Simulation summary

PBEsol run on AgYOS [Pmm2] finished: hole mass (harmonic mean over directions) = 1.034 m_e, shear modulus (Hill average) = 37.31 GPa, Young's modulus (Hill average) = 96.40 GPa, Poisson's ratio (Hill average) = 0.292, longitudinal speed of sound in a polycrystal = 4.723 km/s
r2SCAN run on MoC2 [P63/mmc], on the lattice of MoB2 finished: mean distance to the nearest neighbour = 1.939 Å, mean distance from the C site to its 3 nearest neighbours = 1.858 Å
PBE+D3(BJ) run on CrO3 [Ama2], +1.5% uniaxial strain along [001] finished: static permittivity = 7
PET-OMat-S (machine-learned potential) run on Fe-Pd-Ni-Al compound FePd3Ni3Al [P-4m2, No. 115] finished: shear modulus (Hill average) = 63.07 GPa, Young's modulus (Hill average) = 166.3 GPa, elastic constant C11 = 196.4 GPa, elastic constant C12 = 130.7 GPa, elastic constant C13 = 128.4 GPa, elastic constant C33 = 204.8 GPa
HSE06@PBE run on CdCl2 (cadmium chloride) [Pbcn, No. 60] finished: calculated band gap = 3.8 eV; vs experiment: CdCl2 (phase not stated): band gap = 6.7 eV (35 K, approximate, onset of interband transition above exciton peak, reflectance)
TPSS run on Cd5S2Se2Te [I-4m2], +1.5% biaxial strain in the (100) plane, other dimensions held finished: calculated smallest direct gap = 0.613 eV
PBEsol run on InBP2 [R3m] finished: volume = 18 Å³/atom
PBE run on InGaP2 (indium gallium phosphide) [P3m1, No. 156], biaxially strained by -2.25% in the (10-10) plane, cell otherwise fixed finished: hole mass (harmonic mean over directions) = 0.193 m_e, energy relative to the unstrained cell = 13.20 meV/atom, mean in-plane stress, positive in tension = -4.081 GPa
r2SCAN run on Zn2CdS3 [Cmc21] finished: hole mass (harmonic mean over directions) = 0.463 m_e
PBE run on Te-I finished: volume = 35 Å³/atom; vs experiment: volume = 33.99 Å³/atom (diffraction)
PBE run on Mo2Ni6P3 (molybdenum nickel phosphide) [Pmmn, No. 59] finished: volume = 12 Å³/atom
PBEsol+D3(BJ) run on As2S3, sheet, +2% uniaxial strain in its plane, at right angles to a shortest lattice vector finished: ionization energy = 5.6 eV
r2SCAN+rVV10 run on PbSrZrSnO6 [F-43m, No. 216] (remark: doubtful) finished: hole mass (harmonic mean over directions) = 1.448 m_e
LDA run on BAlNSb [Pmm2, No. 25] finished: density of states within about 0.2 eV of the Fermi level = 0.246 states/eV per atom, mean Fermi velocity = 7.173 10⁵ m/s
HSE06@PBE run on wurtzite ZnO, sheared by +3.6% between the [0001] and [11-20] axes finished: calculated band gap = 2.4 eV; vs experiment: unstrained ZnO (P63mc): band gap = 3.34 eV
GFN1-xTB (tight binding) run on Ga2AlAs3 [Imm2] finished: volume = 23 Å³/atom
PBEsol run on MgPbAl4O8 [F-43m], on the lattice of MgCdAl4O8 finished: mean distance to the nearest neighbour = 1.932 Å, mean distance from the Pb site to its 4 nearest neighbours = 2.136 Å
r2SCAN run on 4H-GeC [P63mc], +1% biaxial strain in the (0001) plane finished: mean electron mass = 0.32 m_e
PBE run on BaMg2P2 (barium magnesium phosphide) [P-3m1, No. 164], biaxially strained by +2.4% in the (10-10) plane, cell otherwise fixed finished: energy relative to the unstrained cell = 10.85 meV/atom, mean in-plane stress, positive in tension = 2.723 GPa
PBE+D3(BJ) run on calcite-type NaNO3, biaxially strained by +0.75% in the (0001) plane finished: energy relative to the unstrained cell = 0.269 meV/atom, mean in-plane stress, positive in tension = 0.451 GPa
PBE+D3 run on As2STe2, nanosheet, fixed Sb2STe2 cell (remark: doubtful) finished: electron affinity = 5.8 eV
PBE run on cubic MoO3, fixed OsO3 cell finished: shear modulus (Hill average) = 116.9 GPa, Young's modulus (Hill average) = 302.4 GPa, elastic constant C12 = 59.71 GPa, elastic constant C44 = 59.99 GPa, transverse speed of sound in a polycrystal = 5.128 km/s, elastic Debye temperature = 716.6 K; vs experiment: unstrained MoO3 (Pnma): Debye temperature = 340 K (calorimetric, specific heat)
PBE run on BaPbHf2O6 (barium lead hafnium oxide) [Pmm2, No. 25] (remark: without LO-TO splitting) finished: top optical phonon = 713 cm-1
PBEsol run on Cd2SSe [R-3m, No. 166] finished: lowest optical phonon at the zone centre (negative if imaginary) = -53.56 cm⁻¹